Simulation summary

PET-OMat-S (machine-learned potential) gives AlAs₂Ga (space group P2/m) an E_f of -0.2 eV atom⁻¹. PBE predicts that InLaLi₂O₄ (space group C2/m) (10 GPa) has an electron effective mass m* of 0.40 m_0. r²SCAN gives ZnCdTe2 (space group P-4m2) (at 3 GPa) a mean atomic volume of 30 Å3/atom. PBE gives HfO₄Sn (space group Cmmm) (remark: doubtful; without LO-TO splitting) a highest Γ-point phonon frequency of 741 cm^-1. PBEsol gives Ga₂InO₆Sc (space group R3) a shear modulus (VRH average) of 79.45 GPa, an E_Hill of 209.7 GPa, a single-crystal elastic constant C11 of 329.8 GPa, a single-crystal elastic constant C12 of 163.0 GPa and a single-crystal elastic constant C13 of 126.3 GPa. PBEsol gives Heusler MnNi2Ge (space group Fm-3m) a lattice parameter a of 5.715 Å, a volumetric mass density of 8.716 g cm⁻³, an average nearest-neighbour interatomic distance of 2.475 Å, a smallest first-neighbour distance of germanium of 2.475 Å and a longest Ge bond length in the first coordination shell of 2.475 Å. As measured, MnNi2Ge (Fm-3m) has a = 5.822 Å (L2_1 Heusler, cubic, 300 K, x-ray diffraction). LDA predicts that Al₂MnNi₃ (space group P4/mmm) (remark: doubtful: it includes the strain energy of another functional's geometry) has an E_f of -0.4 eV atom⁻¹. PBE+D3(BJ) predicts that Mo₄S₅Se₃ (space group Pm) ((001)-plane biaxial strain: -0.8%) has a longest Se bond length in the first coordination shell of 2.527 Å and a perpendicular strain ε_⊥ along the (001) normal of 0.308 %. PBE gives AuBi₄CuSn₄ (space group C2) ((001)-plane biaxial strain: +1.6%) a mean density of states in a window of roughly ±0.2 eV centred on E_F of 0.543 states/eV per atom, an E(ε) − E(0) of 3.557 meV per atom and an average of the two in-plane principal stresses (tension taken as positive) of 1.082 GPa. HSE06 predicts that low quartz (silica) has a computed energy gap of 7.7 eV. Experiment gives it a band gap of 8.9 eV (α-quartz). PBE+D3(BJ) predicts that CuPt-ordered GaInSb₂ ((0001) biaxial strain, ε_∥ = -2.4%, ε_⊥ = 0) has a lowest zone-centre optic mode frequency (negative when imaginary) of 48.92 cm^-1. r²SCAN gives a 2D sheet of As₂O₃ (arsenic trioxide) an ionisation energy of 6.4 eV. r²SCAN predicts that Ge₃Si (space group P-4m2) (under uniaxial strain of +2% in the [001] direction) has a lowest zone-centre optic mode frequency (negative when imaginary) of 96.36 cm^-1. PBE gives LiMn₂O₄Sc (space group Pmmm) an E_f of -2.0 eV atom⁻¹. AM05 gives GeO₈Si₂Sn (space group Pmmm) (under uniaxial strain of +0.5% in the [010] direction) a mean atomic volume of 9 Å3/atom. PET-MAD-S 1.6+D3(BJ) (machine-learned potential) predicts that Mo₂S₃Se (space group P3m1) (under uniaxial strain of +1.2% in the [1-100] direction) has a mean atomic volume of 19 Å3/atom.